First-principles data

As measured, SnO2 (P42/mnm) has an electron affinity of 4.8 eV. Within PW91, the (100) alpha-PbO2-type SnO<sub>2</sub> surface (thickness t = 9.6 Å) is found to have an E<sub>vac</sub> − E<sub>CBM</sub> of 6.90 eV. The (11-20) surface of GaBP2 (P3m1) (7.0 Å film) was studied in HSE06@PBE, where its E<sub>vac</sub> − E<sub>CBM</sub> equals 3.88 eV. In experiments on AlN (P63mc), the electron affinity is 1.9 eV. Within DFT (PBEsol), the (11-20) layered hexagonal AlN surface (thickness t = 16.5 Å) is found to have an E<sub>vac</sub> − E<sub>CBM</sub> of 2.54 eV. the (11-20) rhombohedral Bi1 F4 Na1 surface (R-3m) (thickness t = 4.0 Å) was studied in DFT (PBE), where its E<sub>vac</sub> − E<sub>CBM</sub> equals 2.28 eV. In experiments on GeS (Pnma), the electron affinity is 4.11 eV (photoemission ionisation energy minus band gap). A two-dimensional (2D) nanosheet of orthorhombic GeS (3-layer) was studied in DFT (LDA), where its E<sub>vac</sub> − E<sub>CBM</sub> equals 3.80 eV. A two-dimensional (2D) nanosheet of orthorhombic Ag1 N1 O2 (Imm2) (1-layer-thick film) was studied in HSE06@PBE, where its E<sub>vac</sub> − E<sub>CBM</sub> equals 4.71 eV. the (11-20) trigonal ordered In<sub>0.25</sub>Ga<sub>0.25</sub>Al<sub>0.5</sub>N surface (P3m1) (thickness t = 8.1 Å) was studied in HSE06@PBE, where its E<sub>vac</sub> − E<sub>CBM</sub> equals 3.79 eV. the (100) tetragonal As3 Ga1 In2 surface (I-4m2) (thickness t = 6.2 Å) was studied in rev-vdW-DF2, where its E<sub>vac</sub> − E<sub>CBM</sub> equals 4.81 eV. the (11-20) rhombohedral ordered ZnS<sub>0.5</sub>Se<sub>0.5</sub> surface (R3m) (thickness t = 7.8 Å) was studied in PBE+D3(BJ), where its E<sub>vac</sub> − E<sub>CBM</sub> equals 3.59 eV. Within hybrid DFT (HSE06), the (11-20) rhombohedral Al1 In1 O4 Zn1 surface (R3m) (thickness t = 6.6 Å) is found to have an E<sub>vac</sub> − E<sub>CBM</sub> of 3.97 eV. The (010) surface of Ga3AlP2As2 (Cm) (4.0 Å film) was studied in DFT (PBE), where its E<sub>vac</sub> − E<sub>CBM</sub> equals 3.67 eV. Within DFT (PBE), the (11-20) rhombohedral ordered Cd<sub>0.5</sub>Zn<sub>0.5</sub>O surface (R3m) (thickness t = 6.9 Å) is found to have an E<sub>vac</sub> − E<sub>CBM</sub> of 4.82 eV. Within DFT (LDA), the (11-20) trigonal ordered In<sub>0.5</sub>Ga<sub>0.5</sub>P<sub>0.5</sub>Sb<sub>0.5</sub> surface (P3m1) (thickness t = 6.3 Å) is found to have an E<sub>vac</sub> − E<sub>CBM</sub> of 4.64 eV. the (11-20) trigonal ordered Mg<sub>0.5</sub>Cd<sub>0.5</sub>S<sub>0.5</sub>Se<sub>0.5</sub> surface (P3m1) (thickness t = 12.5 Å) was studied in DFT (PBEsol), where its E<sub>vac</sub> − E<sub>CBM</sub> equals 4.12 eV. Within DFT (PBEsol), the (10-10) trigonal Al5 Ga1 N6 surface (P31m) (thickness t = 9.4 Å) is found to have an E<sub>vac</sub> − E<sub>CBM</sub> of 3.07 eV. Within PBE0@PBE, the (11-20) rhombohedral Pb1 S1 Se1 Sn1 surface (R3m) (thickness t = 6.3 Å) is found to have an E<sub>vac</sub> − E<sub>CBM</sub> of 3.53 eV. When SiO2 (amorphous) is measured, the electron affinity is 0.9 eV (300 K, approximate). Within hybrid DFT (HSE06), the (001) α-cristobalite SiO<sub>2</sub> surface (thickness t = 8.8 Å) is found to have an E<sub>vac</sub> − E<sub>CBM</sub> of 4.02 eV. Within HSEsol, the (11-20) trigonal Al2 In1 Sb3 surface (P3m1) (thickness t = 6.6 Å) is found to have an E<sub>vac</sub> − E<sub>CBM</sub> of 4.76 eV. the (010) monoclinic ordered GeSe<sub>0.5</sub>Te<sub>0.5</sub> surface (Cm) (thickness t = 12.1 Å) was studied in WC, where its E<sub>vac</sub> − E<sub>CBM</sub> equals 4.11 eV. Within DFT (PBE), the (11-20) rhombohedral ordered AlP<sub>0.4</sub>As<sub>0.6</sub> surface (R3m) (thickness t = 8.0 Å) is found to have an E<sub>vac</sub> − E<sub>CBM</sub> of 4.26 eV. the (110) zinc-blende ScN surface (thickness t = 8.6 Å) was studied in hybrid DFT (HSE06), where its E<sub>vac</sub> − E<sub>CBM</sub> equals 1.84 eV. Within DFT (LDA), the (100) orthorhombic Ba1 Ge2 Zr1 surface (Pmn2<sub>1</sub>) (thickness t = 3.9 Å) is found to have an E<sub>vac</sub> − E<sub>CBM</sub> of 2.84 eV. Within DFT (LDA), a two-dimensional (2D) nanosheet of Sb2 Te3 is found to have an E<sub>vac</sub> − E<sub>CBM</sub> of 4.28 eV. Within DFT (PBE), the (11-20) surface of InYAl2N4 (P3m1) (5.1 Å film) is found to have an E<sub>vac</sub> − E<sub>CBM</sub> of 3.38 eV.